We ran DFT-PBE on a neutral Hf vacancy in HfIr3 in Pm-3m (32-atom cell, Hf-rich) and found that its formation energy is 6.2 eV.

Experiment gives bulk ZrRuP (Pnma) a band gap of 0 eV (a metal, no gap). We ran DFT-PBEsol on a (010)-oriented surface of o-zirconium ruthenium phosphide (7.7 Å film) and found that its calculated band gap is 0.0 eV.